tetragonal InLa2Zn3Al4 in P-4m2 by hybrid DFT (HSE06) (remark: without LO-TO splitting) → maximum zone-center phonon frequency (no LO-TO splitting) 334 cm-1
trigonal CsNaAg2Se2 in P-3m1 by PET-MAD-S 1.6 (machine-learned potential) (remark: without LO-TO splitting) → maximum zone-center phonon frequency (no LO-TO splitting) 162 cm-1
M'-type yttrium orthotantalate, biaxial ε∥ = -1%, (010) plane by DFT (PBEsol) → low-frequency dielectric constant 15.9
CuPt-ordered Ga2PAs in R3m by DFT (r2SCAN) (remark: without LO-TO splitting) → maximum zone-center phonon frequency (no LO-TO splitting) 356 cm-1
orthorhombic PbSi5C6 in Pmm2 by WC → theoretical bandgap energy 0.69 eV
cubic ScIrCoGa in F-43m by DFT (r2SCAN) → bulk resistivity at room temperature 9.7 uOhm cm
Sc4Se3S in Pm-3m by DFT-LDA → vL (polycrystal) 5.867 km s⁻¹, transverse acoustic velocity vT in polycrystalline form 3.233 km s⁻¹, θD from elastic constants 405.9 K
orthorhombic Li3Ti3Ir3SnSi2 in Imm2 by hybrid DFT (HSE06) → theoretical bandgap energy 1.83 eV
AlBAsSb in Pmm2, +0.5% biaxial strain in the (001) plane by MGGAC (remark: doubtful: the gap is so narrow that the bands may be crossed or inverted) → theoretical minimum direct band gap 0.277 eV
rhombohedral MgAl2HfO6 in R3 by EV93 (remark: doubtful) → reciprocal of the direction-averaged inverse hole effective mass 1.186 m_e
CsLiTeCl6 in P312, at 8 GPa by hybrid DFT (HSE06) → theoretical bandgap energy 2.88 eV
1T-niobium(IV) telluride, under uniaxial strain of +2.25% in the [11-20] direction by vdW-DF-C09 → cell volume per atom 26.6 A^3/atom [experiment: unstrained NbTe2 (C2/m): volume 26.20 Å³/atom (diffraction)]
tetragonal VSb2 (vanadium diantimonide) in I4/mcm, biaxial ε∥ = -3%, (110) plane by DFT-LDA → lowest q = 0 optical phonon frequency ν_opt (minus sign if imaginary) 106.9 cm-1
monoclinic Ba3MoO6 in C2/m by DFT (PBEsol) → lowest q = 0 optical phonon frequency ν_opt (minus sign if imaginary) 57.14 cm-1, mean clamped-ion dielectric constant 4.949, mean long-wavelength refractive index 2.225
orthorhombic IBr (iodine(I) bromide) in Cmcm by r2SCAN+D3(BJ) → cell volume per atom 37.5 A^3/atom
orthorhombic Ag2SbS3 in Imm2 by DFT (PBEsol) (remark: without LO-TO splitting) → maximum zone-center phonon frequency (no LO-TO splitting) 322 cm-1
tetragonal VO (vanadium(II) oxide) in P4/nmm by DFT (r2SCAN) (remark: doubtful) → unit cell dimension c 4.385 angstrom
monoclinic Ga3NSb2 in Cm by DFT (r2SCAN) → cell volume per atom 21.8 A^3/atom
tetragonal Ti2ZrRh in P4/mmm by DFT (PBEsol) → elastic tensor component C13 103.6 GPa, elastic tensor component C33 180.6 GPa, elastic tensor component C44 76.75 GPa, Hill-averaged Poisson ratio 0.346, vL (polycrystal) 5.287 km s⁻¹, transverse acoustic velocity vT in polycrystalline form 2.565 km s⁻¹
tetragonal ZrRh2Ga in I4/mmm by PET-OMat-S (machine-learned potential) → elastic tensor component C44 76.69 GPa, Hill-averaged Poisson ratio 0.337, vL (polycrystal) 5.262 km s⁻¹, transverse acoustic velocity vT in polycrystalline form 2.611 km s⁻¹, θD from elastic constants 347.4 K
tetragonal Sc2AuO2 in I4/mmm by DFT (r2SCAN) → phonon-limited basal-plane resistivity at 300 K 17.72 uOhm cm, ρph(300 K) along c 1877 uOhm cm, electron-phonon mass enhancement parameter λ 0.482, electron mean free path at 300 K 8.428 nm
tetragonal InBN2 in P-4m2 by DFT (PBEsol) (remark: without LO-TO splitting) → maximum zone-center phonon frequency (no LO-TO splitting) 881 cm-1
tetragonal CaMg2Ag2 in I4/mmm, biaxial ε∥ = +1%, (100) plane by DFT (r2SCAN) → electronic density of states near the Fermi level (within about 0.2 eV) 0.468 states/eV per atom
tetragonal Au2CdI4 in P-42m by hybrid DFT (HSE06) (remark: without LO-TO splitting) → maximum zone-center phonon frequency (no LO-TO splitting) 139 cm-1
Cs2Rb2NaAg3S4 in Fmm2 by PET-OMat-S (machine-learned potential) → formation energy -0.72 eV per atom
orthorhombic ScIr2AgB2 in Cmmm by r2SCAN+D3(BJ)-ATM → formation energy -0.29 eV per atom
tetragonal La4Sc in I4/m by DFT (PBEsol) → product of resistivity and electron mean free path in the ab plane 15.21 10⁻¹⁶ Ω m², ρλ along the c-axis 10.65 10⁻¹⁶ Ω m², Hill-averaged Poisson ratio 0.244, vL (polycrystal) 3.011 km s⁻¹, transverse acoustic velocity vT in polycrystalline form 1.752 km s⁻¹, θD from elastic constants 183.1 K
TiAuAl in F-43m by DFT (PBEsol) → formation energy -0.46 eV per atom
HRhS2 in Pmn21, -1% biaxial strain in the (010) plane by HSE06+D3 → theoretical minimum direct band gap 1.795 eV, E(ε) − E(0) 1.628 meV atom⁻¹, mean in-plane normal stress in the tension-positive convention -2.050 GPa
tetragonal Ti4Ni4In2BiSb in I-4, (001) in-plane biaxial strain of -1.5%, no out-of-plane cell relaxation by hybrid DFT (HSE06) → theoretical minimum direct band gap 0.570 eV, E(ε) − E(0) 8.026 meV atom⁻¹, mean in-plane normal stress in the tension-positive convention -5.152 GPa
monoclinic Be2Sn2P3Sb in C2 by TASK → theoretical bandgap energy 0.76 eV
fluorite zirconium(IV) oxide by DFT (r2SCAN) → low-frequency dielectric constant 39.7 [experiment: static permittivity 29.3 (cubic)]